When HgS (cinnabar (red), P3121) is measured, the formation enthalpy is -13.9 kcal/mol.
Task: estimate the PBE+D3(BJ) result for HgS (P63mc) (remark: doubtful: it includes the strain energy of another functional's geometry).
Answer: ΔHf -0.24 eV/atom

Q: What does DFT-PBE give for TaTe4 (P4/mcc) (remark: doubtful: it includes the strain energy of another functional's geometry)?
A: The ΔHf is -0.23 eV/atom.

Q: What does DFT-PBEsol give for PtPd2NiSi4 (Pm)?
A: The ΔHf is -0.64 eV/atom.

Experimentally, HfO2 (P21/c) has a formation enthalpy of -1144.7 kJ/mol (monoclinic, 298 K).
Task: estimate the DFT-PBEsol result for monoclinic HfO2 (P21/c) (remark: doubtful: it includes the strain energy of another functional's geometry).
Answer: ΔHf -3.66 eV/atom

Task: estimate the PET-MAD-S 1.6 (machine-learned potential) result for YSc4Al2N7 (I4mm).
Answer: ΔHf -1.80 eV/atom

Task: estimate the DFT-PBEsol result for Lu2InGaO6 (P-3m1).
Answer: ΔHf -2.43 eV/atom

Q: What does DFT-r2SCAN give for SnZnS2 (P-4m2)?
A: The ΔHf is -0.47 eV/atom.

Task: estimate the BLYP result for Hg2CrGe2 (Imm2).
Answer: ΔHf 0.14 eV/atom

Task: estimate the PET-OMAD-S+D3(BJ) (machine-learned potential) result for GaAl4P5 (I-4).
Answer: ΔHf -0.48 eV/atom

Q: What does DFT-PBE give for Ta4WC5 (R-3m)?
A: The ΔHf is -0.48 eV/atom.

Task: estimate the DFT-PBE result for Au4Al5In3 (P-42m).
Answer: ΔHf -0.32 eV/atom

Q: What does vdW-DF give for Li2TaSbO6 (R3) (remark: doubtful: it includes the strain energy of another functional's geometry)?
A: The ΔHf is -2.23 eV/atom.

Q: What does DFT-PBE give for IrCoSi2 (Pmn21)?
A: The ΔHf is -0.59 eV/atom.

Task: estimate the revTPSS result for Pt3NiGeSi3 (Pm) (remark: doubtful: it includes the strain energy of another functional's geometry).
Answer: ΔHf -0.61 eV/atom

Task: estimate the DFT-PBEsol result for Cs2HgInBr6 (P4/mmm).
Answer: ΔHf -1.27 eV/atom

Q: What does rSCAN give for V2Ti2CN3 (Pmm2) (remark: doubtful: it includes the strain energy of another functional's geometry)?
A: The ΔHf is -1.42 eV/atom.

Task: estimate the DFT-PBEsol result for KEuHfWO6 (F-43m).
Answer: ΔHf -2.77 eV/atom

Task: estimate the DFT-PBE result for Tl2ZnTiS4 (C2/m).
Answer: ΔHf -0.74 eV/atom

Task: estimate the MACE-MPA-0 (machine-learned potential) result for GeCdSeTe (P-6m2) (remark: doubtful: it includes the strain energy of another functional's geometry).
Answer: ΔHf -0.15 eV/atom

As measured, YTaO4 (M' monoclinic, P2/c) has a formation enthalpy of -2067 kJ/mol (powder, 298 K, oxide melt solution calorimetry with literature oxide enthalpies).
Q: What does DFT-PBE give for YTaO4 (P-4m2) (remark: doubtful: it includes the strain energy of another functional's geometry)?
A: The ΔHf is -3.03 eV/atom.

Task: estimate the DFT-PBE result for InAuO (Cmme).
Answer: ΔHf -0.29 eV/atom

Q: What does rSCAN give for In3AlP2As2 (C2) (remark: doubtful: it includes the strain energy of another functional's geometry)?
A: The ΔHf is -0.46 eV/atom.

Task: estimate the PBE+D3(BJ) result for Al8Se5S3 (Cm).
Answer: ΔHf -0.75 eV/atom

Task: estimate the vdW-DF-C09 result for Ge2Si3C3Sn2 (P3m1).
Answer: ΔHf 0.27 eV/atom

Task: estimate the DFT-PBE result for GaAl2F9 (P-3m1).
Answer: ΔHf -3.21 eV/atom

Q: What does PBE+U give for MnCoTiO4 (Cmcm)?
A: The ΔHf is -2.38 eV/atom.

Q: What does vdW-DF give for BaPt3O6 (Cmmm)?
A: The ΔHf is -1.10 eV/atom.

In experiments on NiCl2 (R-3m), the formation enthalpy is -305.3 kJ/mol, or -1.055 eV/atom (298 K).
Task: estimate the DFT-r2SCAN result for CdCl2-type NiCl2 (R-3m) (remark: doubtful: it includes the strain energy of another functional's geometry).
Answer: ΔHf -1.05 eV/atom

Task: estimate the PBE+D3(BJ) result for CdSn3O4 (P4mm).
Answer: ΔHf -1.17 eV/atom

Task: estimate the revPBE+D3(BJ) result for InGa4Sb5 (I-4m2).
Answer: ΔHf -0.06 eV/atom

Q: What does DFT-r2SCAN give for stannite Cu2ZnGeS4 (I-42m) (remark: doubtful: it includes the strain energy of another functional's geometry)?
A: The ΔHf is -0.57 eV/atom.

Task: estimate the DFT-PBEsol result for SrScCuS3 (Cmcm).
Answer: ΔHf -1.70 eV/atom